Computed values

When SrPdH₄ (Immm, #71) is calculated with r²SCAN, the formation energy is -0.46 eV per atom.
When K4BaSnSe2Te2 (Pm) is calculated with r²SCAN, the static dielectric constant is 9.2.
When Mg₂ZnO₃ (I4/mmm, #139) (uniaxially strained by +1.6% along [001]) is calculated with HSEsol, the calculated smallest direct gap is 4.982 eV.
When Zr₂Sn₂PtS₁₀ (P3̄m1, #164) is calculated with PET-OMat-S+D3(BJ) (machine-learned potential), the elastic constant C44 is 12.89 GPa and the Poisson's ratio (Hill average) is 0.234.
When MoMnAl (I4mm, #107) is calculated with r²SCAN, the lowest optical phonon at the zone centre (negative if imaginary) is 240.0 cm⁻¹.
When Hf₂Se₄I₃Br (P1, #1) is calculated with r²SCAN+D3(BJ), the density is 6.026 g/cm³, the mean distance to the nearest neighbour is 2.623 Å, the lattice constant a is 7.126 Å, the lattice constant b is 7.191 Å, the lattice constant c is 7.406 Å and the mean distance from I to its 2 nearest neighbours is 2.973 Å.
We ran MACE-MPA-0+D3(BJ) (machine-learned potential) on CsLiZnO₂ (I4̄m2, #119) and found that its formation energy is -1.67 eV per atom.
We ran r²SCAN on Sc₃Zr (P6̄m2, #187) and found that its resistivity times mean free path, ρλ (in the basal plane) is 13.77 10⁻¹⁶ Ω m² and its resistivity times mean free path, ρλ (along c) is 6.739 10⁻¹⁶ Ω m².
When lead metatantalate (P4/mmm, #123) (uniaxially strained by +2.25% along [001]) is calculated with r²SCAN0, the calculated smallest direct gap is 4.726 eV.
We ran rMGGAC on GeSSe (P3m1, #156) and found that its calculated band gap is 0.32 eV.
When 2H-SiC (P63mc) is calculated with PBEsol on HSE06 bands+SOC, the hole mobility at 300 K (in the basal plane) is 149.1 cm²/(V s), the hole mobility at 300 K (along c) is 125.9 cm²/(V s), the hole mobility at 300 K (along the stress) is 149.1 cm²/(V s) and the hole mobility at 300 K (across the stress, on average) is 137.5 cm²/(V s). Measurements on SiC (4H, P63mc) find a hole mobility of 120 cm²/(V s) (in the basal plane, 298 K), a hole mobility of 115 cm²/(V s) (along c, 298 K, light doping, 1e14 cm-3) and a hole mobility of 115 cm²/(V s).
We ran r²SCAN on La2GaSn (Amm2) (on the lattice of Sr2GaSn) and found that its mean distance to the nearest neighbour is 3.152 Å and its mean distance from the La site to its 7 nearest neighbours is 3.445 Å.
We ran r²SCAN on CsRbLi2HfSe4 (P2) and found that its mean electronic relative permittivity is 3.704 and its long-wavelength refractive index (mean over directions) is 1.925.
When TaNi2Ga (Fm-3m) is calculated with PET-OMat-S (machine-learned potential), the volume is 13.3 Å³ per atom. In the lab, it shows a volume of 13.05 Å³/atom (diffraction).
When Ga₃Al₂Bi₃Sb₂ (C2, #5) is calculated with PBEsol (remark: without LO-TO splitting), the highest zone-center phonon is 292 cm⁻¹.
We ran CHGNet 0.3.0 (machine-learned potential) on CsNdS2 (P63/mmc) (+1.5% biaxial strain in the (0001) plane) and found that its energy relative to the unstrained cell is 1.796 meV/atom and its mean in-plane stress, positive in tension is 0.624 GPa.
We ran r²SCAN on HgSc₂Se₂Te₂ (C2, #5) and found that its hole mass (harmonic mean over directions) is 1.725 m_e.
We ran PBEsol+DMFT on cobalt monoboride (Pnma, #62) and found that its largest lasting moment of a d shell in the paramagnet is 0.080 μB, its largest instantaneous moment of a d shell is 1.404 μB and its mass enhancement of the quasiparticles is 1.286.
When galena (lead sulfide) (Fm3̄m, #225) is calculated with rev-vdW-DF2, the formation energy is -0.72 eV per atom. As measured, it has a formation enthalpy of -100.4 kJ/mol, or -0.5203 eV/atom (298 K).
We ran PBEsol on CoPd₃ (P4/mmm, #123) (remark: doubtful) and found that its mean Fermi velocity is 3.548 10⁵ m/s.
We ran PET-OMat-S (machine-learned potential) on Mg4RhNi (I422) and found that its lowest optical phonon at the zone centre (negative if imaginary) is 65.32 cm⁻¹.
We ran PET-OMat-S (machine-learned potential) on NaMoCl₆ (R3̄, #148) (uniaxially strained by +3% along [0001]) (remark: without LO-TO splitting) and found that its highest zone-center phonon is 344 cm⁻¹.
We ran PBEsol on Mn₅Fe (P6̄2m, #189) (remark: without LO-TO splitting) and found that its highest zone-center phonon is 299 cm⁻¹.
When Cs₂ScAlTe₄ (C2, #5) is calculated with LDA, the calculated smallest direct gap is 1.853 eV.
We ran HSE06 on Fr2Ga2P2O (C2/m) and found that its mean distance from the P site to its 3 nearest neighbours is 2.442 Å.
We ran HSE06+D3 on C₂BrNO (P1̄, #2) (at p = 3 GPa) and found that its calculated band gap is 3.88 eV.
We ran optB86b-vdW on TiCu₇ (Fm3̄m, #225) and found that its volume is 12.4 Å³ per atom.
We ran SevenNet-0 (machine-learned potential) on Ag₄Cl₃Br (I4̄2m, #121) and found that its volume is 28.7 Å³ per atom.
When Pb₄SnTe₅ (R3̄m, #166) is calculated with LDA, the formation energy is -0.34 eV per atom.
When AgPtPd₂ (P4/mmm, #123) (keeping the MgPtPd₂ lattice) is calculated with PBEsol (remark: doubtful), the density of states within about 0.2 eV of the Fermi level is 1.038 states/eV per atom and the mean Fermi velocity is 3.308 10⁵ m/s.
We ran PET-OMat-S (machine-learned potential) on D03 Fe₃Ga (at p = 6 GPa) and found that its volume is 11.1 Å³ per atom. When Fe3Ga (Pm-3m) at ambient pressure is measured, the volume is 12.67 Å³/atom (diffraction).
We ran r²SCAN+SOC on AgCuAl (P3̄m1, #164) (keeping the PtCuAl lattice) and found that its density of states within about 0.2 eV of the Fermi level is 0.204 states/eV per atom.